DFT results

| Compound | Symmetry | Case | lab value | Method | Remark | Result |
|---|---|---|---|---|---|---|
| N$_8$Sn$_3$Zr$_3$ | P$\bar{6}$ | - | - | DFT-PBE | - | elastic stiffness coefficient c$_{13}$ 76.86 GPa; elastic stiffness coefficient c$_{33}$ 228.6 GPa; elastic stiffness coefficient c$_{44}$ 29.01 GPa |
| Al$_9$Ta$_2$Ti | Fmmm | - | - | DFT-PBE | - | cell volume per atom 16.0 Å^3/atom |
| HfZrCl8 | P2 | -0.75% biaxial strain in the (001) plane | - | r²SCAN+D3(BJ) | doubtful | electron effective mass 5.18 m_e |
| WMoCo6 | P-6m2 | - | - | PET-OMat-S (machine-learned potential) | without LO-TO splitting | maximum zone-center phonon frequency (no LO-TO splitting) 292 cm^-1 |
| GeBiSbTe4 | P2, monoclinic | - | - | DFT-PBE | - | cell length a 7.401 angstrom; lattice parameter b 9.176 angstrom; c-axis length 7.405 angstrom; ρ$_{calc}$ 6.393 g/cm3; mean NN distance 2.885 angstrom; cell angle beta (conventional cell) 109.3 ° |
| AlGaO$_3$ | R$\bar{3}$ | +1.5% biaxial strain in the (0001) plane | - | DFT (LDA) | - | electron effective mass 0.32 m_e |
| PtPd2Cd | C2/m | +1.5% biaxial strain in the (100) plane | - | DFT-PBE | - | N(E) within ~0.2 eV of E$_F$ 0.848 states/eV per atom; avg. Fermi velocity v$_F$ 3.262 10⁵ m/s |
| BaO$_6$PbSn$_2$ | P4/mmm | +0.8% biaxial strain in the (001) plane | - | DFT-PBE | - | energy difference ΔE with respect to the unstrained lattice 1.403 meV per atom; mean in-plane stress σ$_∥$ (positive = tensile) 2.168 GPa |
| zinc-blende HgSe | F-43m | -1.2% biaxial strain in the (111) plane | - | DFT-PBE | - | min. optical phonon freq. at Γ (imag. as negative) 113.4 cm^-1 |
| Zr3TiO8 | I-42m | - | - | rigid-ion Morse (force field) | - | cell volume per atom 11.2 Å^3/atom |
| Mn2SeTe | P-6m2 | - | - | DFT-PBE | - | cell volume per atom 21.3 Å^3/atom |
| AlPtW$_6$ | Pm$\bar{3}$ | - | - | DFT-PBEsol | - | ΔE$_f$ -0.07 eV atom⁻¹ |
| B2 CoZr | Pm$\bar{3}$m | - | - | revTPSS | - | magnetic moment 0.49 μB/atom |
| SrRuO3 | I4/mcm | - | SrRuO3 (orthorhombic distorted perovskite (GdFeO3 type), Pnma): saturation moment per atom = 0.28 μB (high-field magnetization) | vdW-DF-C09 | - | magnetic moment 0.30 μB/atom |
| BaSrMnWO6 | F-43m | - | - | DFT-PBEsol | - | cell volume per atom 13.2 Å^3/atom |
| AuSn4 | Ccce | +2.4% uniaxial strain along [001] | - | DFT-PBE | - | N(E) within ~0.2 eV of E$_F$ 0.439 states/eV per atom |
| GeO$_4$Sn | Pmn2$_1$ | - | - | DFT-PBE | - | electron effective mass 0.17 m_e |
| Hf$_3$O$_8$Zr | P$\bar{4}$2m | -0.5% biaxial strain in the (001) plane | - | DFT-PBEsol | doubtful | harmonic average of the effective mass of holes over crystal directions 1.208 m_e |
| SnSi3 | P3m1 | - | - | DFT-r2SCAN | - | ΔE$_f$ 0.15 eV atom⁻¹ |
| GaLu$_2$O$_6$Sc | P$\bar{6}$m2 | +3% shear strain between [11-20] and [1-100] | - | DFT (LDA) | - | electron effective mass 0.85 m_e |
| Sn4S7Se | R3m | - | - | AM05 | doubtful | harmonic average of the effective mass of holes over crystal directions 0.990 m_e |
| Bi$_2$CdMg$_2$ | P$\bar{3}$m1 | - | - | TPSS | - | cell volume per atom 29.0 Å^3/atom |
| rock-salt BrNa | - | at 3 GPa | - | DFT-PBEsol | - | electron effective mass 0.30 m_e |
| Be$_3$HgS$_2$Se$_2$ | P3m1 | - | - | DFT-PBEsol | - | B$_0$ 75 GPa |
| rock-salt AsLa | Fm$\bar{3}$m | +1% uniaxial strain along [111] | - | revPBE+D3(BJ) | doubtful | N(E) within ~0.2 eV of E$_F$ 0.114 states/eV per atom |
| alpha-Zr | P6$_3$/mmc | -3.6% biaxial strain in the (0001) plane, other dimensions held | - | ADP (force field) | - | energy difference ΔE with respect to the unstrained lattice 48.40 meV per atom; mean in-plane stress σ$_∥$ (positive = tensile) -9.101 GPa |
| rock-salt BiSc | Fm$\bar{3}$m | - | - | DFT-PBEsol | - | cell volume per atom 26.2 Å^3/atom |
| I$_2$Ni$_2$OS | Pmm2 | - | - | optB88-vdW | - | N(E) within ~0.2 eV of E$_F$ 0.576 states/eV per atom |
| C$_3$Ge$_2$Si$_4$Sn | R3m | at 2 GPa | - | GFN1-xTB (tight binding) | - | cell volume per atom 15.6 Å^3/atom |
| Ag$_2$Co | P$\bar{3}$m1 | - | - | TPSS | not the ground state | N(E) within ~0.2 eV of E$_F$ 0.708 states/eV per atom; avg. Fermi velocity v$_F$ 4.533 10⁵ m/s; spin polarisation near the Fermi level -60.71 %; max. atomic spin moment m$_s$ 1.796 μ_B |
| B1 BrLi | - | - | melting point = 553 °C | DFT-r2SCAN | - | melting temperature 700.2 K |
| Eu4PdGe12 | I4/mmm | - | - | PBE+U | - | cell volume per atom 21.2 Å^3/atom |